monoclinic SiC (C2/m, #12), -3.6% uniaxial strain along [100], other dimensions held; PBE0; ΔE vs. the undeformed cell: 21.31 meV/atom; uniaxial tensile stress (negative in compression): -18.07 GPa
cubic MnMo₂V (F4̄3m, #216); HSE; theoretical electronic band gap: 0.00 eV
Cu3VS3Se (R3m); vdW-DF3-opt1; ΔH_f: -0.63 eV/atom
tetragonal NbZrAs (I4/mmm, #139), +1.6% biaxial strain in the (001) plane; AM05; density of states N(E) averaged over approximately E_F ± 0.2 eV: 0.530 states/eV per atom
CsNbTeO6 (P312); DFT-LDA; theoretical minimum direct band gap: 1.905 eV
hexagonal AlNbTiC (P6̄m2, #187); PBEsol+SOC (remark: doubtful: it includes the strain energy of another functional's geometry); ΔH_f: -0.71 eV/atom
tetragonal AlInCu₂Te₄ (I4̄2m, #121); r²SCAN; ΔH_f: -0.39 eV/atom
orthorhombic Au₂Si (Cmcm, #63); optB88-vdW (remark: doubtful: it includes the strain energy of another functional's geometry); ΔH_f: 0.11 eV/atom
AlAs, +1.2% shear strain between [001] and [110]; PBEsol on HSE06 bands+SOC; 300 K electron mobility averaged over x, y and z: 468.8 cm² V⁻¹ s⁻¹; p-type carrier mobility at 300 K (orientational average): 258.3 cm² V⁻¹ s⁻¹; vs measured: unstrained AlAs (F-43m): hole mobility 100 cm²/(V s) (approximate); unstrained AlAs (cubic, F-43m): electron mobility 180 cm²/(V s) (300 K)
monoclinic SnZnLi₂S₂Se₂ (C2, #5); HSE; directional harmonic mean hole mass ⟨1/m_h*⟩⁻¹: 0.565 m_e
orthorhombic Y₂ScN₃ (Immm, #71); PET-OMat-S (machine-learned potential); bulk elastic modulus: 163 GPa
CuAl2-type In2Cu (I4/mcm); HSE (remark: without LO-TO splitting); highest-frequency Γ mode without LO–TO splitting: 169 cm^-1
orthorhombic SnInAu (Pmn2₁, #31); r2SCAN+SOC; ΔH_f: -0.15 eV/atom
cubic AlN (F4̄3m, #216); DFT-LDA (remark: without LO-TO splitting); highest-frequency Γ mode without LO–TO splitting: 667 cm^-1; vs measured: AlN (F-43m): highest zone-centre phonon 646 cm⁻¹ (film, infrared spectroscopic ellipsometry)
rhombohedral Al₂GaBAs₄ (R3m, #160); PET-OMat-S (machine-learned potential); bulk elastic modulus: 72 GPa
hexagonal Pd₅Ca (P6/mmm, #191); DFT-LDA; density of states N(E) averaged over approximately E_F ± 0.2 eV: 0.827 states/eV per atom